Simulation summary

formula & space group & system & functional & result & experimental value \\
\hline
CaF2-type NiSi$_2$ & - & - & LAK & N(E) within ~0.2 eV of E$_F$ 0.272 states/eV per atom; average band velocity magnitude at E$_F$ 6.670 10⁵ m/s & - \\
Mo3ReS8 & Imm2 & +5.4% shear strain between [001] and [010] & PBE+D3(BJ) & N(E) within ~0.4 eV of E$_F$ 0.241 states/eV per atom; strain-induced change in total energy 3.097 meV per atom; σ$_{shear}$ 0.915 GPa & - \\
Pb$_6$SSe$_3$Te$_2$ & Pm, No. 6 & -3% uniaxial strain along [001] & DFT (PBEsol) & average volume per atom 29.3 Å³ per atom & - \\
beta-Si$_3$N$_4$ & - & started as P63/m & vdW-DF-C09 & heat of formation -1.41 eV atom⁻¹ & formation enthalpy -828 kJ/mol (powder, 298.15 K, fluorine combustion calorimetry) \\